First-principles data

1. ThCr2Si2-type Co2LaP2: GGA-PBEsol density of states within about 0.2 eV of the Fermi energy 0.731 states/eV per atom, spin polarization near the Fermi level 34.22 %, largest local magnetic moment (spin contribution) 0.454 Bohr magnetons; vs experiment: ordered moment 0.44 μB (tetragonal ThCr2Si2-type, for Co, neutron powder diffraction)
2. BaTi2SnS6 (space group P4/mmm): GGA-PBE (remark: doubtful) density of states within about 0.2 eV of the Fermi energy 0.249 states/eV per atom
3. InGaAlP3 (space group P3m1), +2.4% shear strain between [1-100] and [0001]: GLLB-SC CBM effective mass 0.14 m_0
4. Al2As2GaP (space group P3m1, #156): PBEsol+D3 CBM effective mass 0.33 m_0
5. hexagonal O3Y2 (space group P-3m1, #164), +4.5% shear strain between [11-20] and [0001]: GW (G₀W₀@PBE) calculated direct gap E_g,dir 6.016 eV; vs experiment: unstrained O3Y2 (cubic, Ia-3): band gap 5.6 eV
6. LiAuBr2 (space group R-3m): GGA-PBEsol CBM effective mass 0.24 m_0
7. CSiTaTi (space group R3m, #160): GGA-PBE D_calc 8.200 g cm⁻³, avg. NN distance r_NN 2.290 angstrom, a 3.079 angstrom, lattice parameter c 19.90 angstrom, ⟨d⟩ from the Ti site to its 3 NNs 2.110 angstrom
8. AlSc2N3 (space group P-3m1): PET-OMat-S (machine-learned potential) volume 10.5 Å³ per atom
9. CsCl-type CoHf: r²SCAN (remark: not the ground state) volume 15.8 Å³ per atom; vs experiment: volume 15.84 Å³/atom (diffraction)
10. Ag2Al5Cu3 (space group C2/m, #12): GGA-PBEsol volume 15.0 Å³ per atom
11. NiPS3 (space group C2/m): PBE+D3(BJ) volume 17.6 Å³ per atom
12. N8TeWZn6 (space group Pm, #6), +1.2% uniaxial strain along [001]: GGA-PBEsol maximum distance from N to its first-shell neighbors 2.065 angstrom, mean transverse strain ε_trans -0.351 %
13. MgP2Ru (space group R3m, #160): PET-OMat-S (machine-learned potential) (remark: without LO-TO splitting) top zone-centre optical mode 402 1/cm
14. B2Ni13Y3 (space group P6/mmm, #191), at 4.5 GPa: GGA-PBEsol calculated band gap E_g 0.00 eV
15. BiSbS3, sheet: MACE-MPA-0 (machine-learned potential) lowest ω_opt(Γ) (< 0 if imaginary) 43.65 1/cm
16. FeNi2Pt (space group Pmma, #51): GGA-PBEsol magnetic moment 1.18 μ_B/atom
17. NaSb2Se4Tl (space group C2/m, #12), -1% uniaxial strain along [001]: SevenNet-0 (machine-learned potential) E(ε) − E(0) 0.259 meV atom⁻¹, stress along the uniaxial loading direction (positive for tension) -0.292 GPa
18. Pr3InN (space group Pm-3m), +1.6% biaxial strain in the (001) plane: PET-OMat-S (machine-learned potential) E(ε) − E(0) 6.208 meV atom⁻¹, mean in-plane normal stress in the tension-positive convention 2.300 GPa
19. MoSeTe (space group P-6m2, #187), +2.25% uniaxial strain along [1-100], other dimensions held: GW (G₀W₀@PBE) calculated band gap E_g 0.83 eV
20. GeIn2O7Si (space group Cm, #8), -2% uniaxial strain along [100]: GGA-PBEsol a 6.468 angstrom, b 8.834 angstrom, lattice parameter c 4.871 angstrom, D_calc 5.388 g cm⁻³, avg. NN distance r_NN 1.765 angstrom, minimum first-shell distance around In 2.088 angstrom
21. W3MoFe8 (space group P3m1), +2% biaxial strain in the (10-10) plane, other dimensions held: EAM (force field) E(ε) − E(0) 17.25 meV atom⁻¹, mean in-plane normal stress in the tension-positive convention 10.43 GPa
22. rock-salt HfC (space group Fm-3m): LDA density of states within about 0.2 eV of the Fermi energy 0.142 states/eV per atom, VRH shear modulus G 202.3 GPa, Hill-averaged Young's modulus 485.8 GPa, elastic constant C11 587.9 GPa, elastic constant C12 111.9 GPa, elastic constant C44 181.4 GPa; vs experiment: shear modulus 195 GPa (B1 NaCl, 298 K), Young's modulus 464 GPa, C11 500 GPa (B1 NaCl, 298 K), C12 114 GPa (B1 NaCl, 298 K), C44 180 GPa (B1 NaCl, 298 K)
23. CoGe6Ni2 (space group P-3m1, #164): GGA-PBE volume 15.6 Å³ per atom
24. SeSn (space group Fm-3m, #225), on the lattice of PbSe: SevenNet-l3i5 (machine-learned potential) bulk elastic modulus 33 GPa; vs experiment: unstrained SeSn (alpha-SeSn, GeS type, orthorhombic Pnma): bulk modulus 31.1 GPa (synchrotron powder XRD in DAC)